rVV10 run on Cl4SW (space group No. 2) (remark: without LO-TO splitting) finished: ω_max(Γ) = 539 cm⁻¹
LDA run on AsBiCu2Sb2Sn2 (space group No. 5) (remark: doubtful: it relaxed to a cell whose proportions differ from the given one's by over 8%; without LO-TO splitting) finished: ω_max(Γ) = 266 cm⁻¹
PBEsol run on Ge7Si3 (space group No. 160), +2% biaxial strain in the (0001) plane, other dimensions held (remark: without LO-TO splitting) finished: ω_max(Γ) = 439 cm⁻¹
PBEsol run on SSe2TeZn4 (space group No. 121), -1% uniaxial strain along [001] (remark: without LO-TO splitting) finished: ω_max(Γ) = 298 cm⁻¹
r2SCAN+rVV10 run on Ge4Se4SnTe (space group No. 160) (remark: without LO-TO splitting) finished: ω_max(Γ) = 202 cm⁻¹
PBEsol run on HfTaC2 (space group P4/mmm) (remark: without LO-TO splitting) finished: ω_max(Γ) = 638 cm⁻¹
optB88-vdW run on cubic antiperovskite AuCa3N, +2.4% uniaxial strain along [001], other dimensions held (remark: without LO-TO splitting) finished: ω_max(Γ) = 341 cm⁻¹
LDA run on Ag2BaSi2 (space group No. 139) (remark: without LO-TO splitting) finished: ω_max(Γ) = 359 cm⁻¹
MACE-MPA-0 (machine-learned potential) run on Ag2CdGeS2Se2 (space group No. 1) (remark: without LO-TO splitting) finished: ω_max(Γ) = 319 cm⁻¹
PET-OMAD-S (machine-learned potential) run on ScCu4Cd (space group F-43m) (remark: without LO-TO splitting) finished: ω_max(Γ) = 306 cm⁻¹
HSE06 run on As2NbSn2Ti (space group No. 99) (remark: without LO-TO splitting) finished: ω_max(Γ) = 294 cm⁻¹
HSE06 run on CaO6Pb2Pt (space group No. 65), +3% uniaxial strain along [100] (remark: without LO-TO splitting) finished: ω_max(Γ) = 648 cm⁻¹
r2SCAN run on AgSbS (space group C2/m), at 3 GPa (remark: without LO-TO splitting) finished: ω_max(Γ) = 297 cm⁻¹
PBEsol run on Ba2Br2MgS2 (space group No. 139), +1% biaxial strain in the (100) plane (remark: without LO-TO splitting) finished: ω_max(Γ) = 393 cm⁻¹
optB88-vdW run on Cd3Pd2 (space group No. 164) (remark: without LO-TO splitting) finished: ω_max(Γ) = 175 cm⁻¹
PBEsol run on H4I3NSn (space group No. 146), on the lattice of H4SnNBr3 (remark: without LO-TO splitting) finished: ω_max(Γ) = 3240 cm⁻¹
PBEsol run on AgInCl3Br (space group P1) (remark: without LO-TO splitting) finished: ω_max(Γ) = 307 cm⁻¹
PET-OMat-S (machine-learned potential) run on AlCuRu2 (space group No. 166), on the lattice of Ru2NiCu (remark: without LO-TO splitting) finished: ω_max(Γ) = 389 cm⁻¹
MACE-MPA-0 (machine-learned potential) run on BaBiI6K (space group No. 149) (remark: without LO-TO splitting) finished: ω_max(Γ) = 119 cm⁻¹
PBEsol run on Al2In3P4Sb (space group No. 44) (remark: without LO-TO splitting) finished: ω_max(Γ) = 401 cm⁻¹
PBEsol run on AsIn5Sb4 (space group No. 8) (remark: without LO-TO splitting) finished: ω_max(Γ) = 204 cm⁻¹
MACE-MPA-0+D3(BJ) (machine-learned potential) run on HgPtCl6 (space group C2/m), +1.5% uniaxial strain along [001] (remark: without LO-TO splitting) finished: ω_max(Γ) = 333 cm⁻¹
MACE-MPA-0 (machine-learned potential) run on MnS2 (space group Pa-3) (remark: without LO-TO splitting) finished: ω_max(Γ) = 357 cm⁻¹; vs expt.: MnS2 (pyrite, Pa-3): highest zone-centre phonon 480 cm⁻¹ (powder, Raman scattering in diamond anvil cell)
PBEsol run on Au2SSe3Tl2 (space group No. 38), +2.4% uniaxial strain along [010], other dimensions held (remark: without LO-TO splitting) finished: ω_max(Γ) = 304 cm⁻¹
r2SCAN run on CrPd4 (space group No. 87) (remark: not the ground state; without LO-TO splitting) finished: ω_max(Γ) = 203 cm⁻¹
r2SCAN run on CdHgMg2Se4 (space group No. 6) (remark: without LO-TO splitting) finished: ω_max(Γ) = 298 cm⁻¹
PBEsol run on Ag2O5Sc2Se2Sr3 (space group No. 139) (remark: without LO-TO splitting) finished: ω_max(Γ) = 744 cm⁻¹
LDA run on rock-salt BaO (space group No. 225), +2.4% biaxial strain in the (001) plane, other dimensions held (remark: without LO-TO splitting) finished: ω_max(Γ) = 127 cm⁻¹; vs expt.: unstrained BaO (Fm-3m): highest zone-centre phonon 146 cm⁻¹ (infrared TO mode)
PBEsol run on In2Mg3 (space group No. 164) (remark: without LO-TO splitting) finished: ω_max(Γ) = 210 cm⁻¹
PET-OMat-S (machine-learned potential) run on GeSi5Sn4 (space group No. 119), at 8 GPa (remark: without LO-TO splitting) finished: ω_max(Γ) = 393 cm⁻¹
HSE06 run on Ag4Nb (space group No. 87) (remark: without LO-TO splitting) finished: ω_max(Γ) = 180 cm⁻¹
MACE-MPA-0 (machine-learned potential) run on S7TaY3 (space group No. 63) (remark: without LO-TO splitting) finished: ω_max(Γ) = 422 cm⁻¹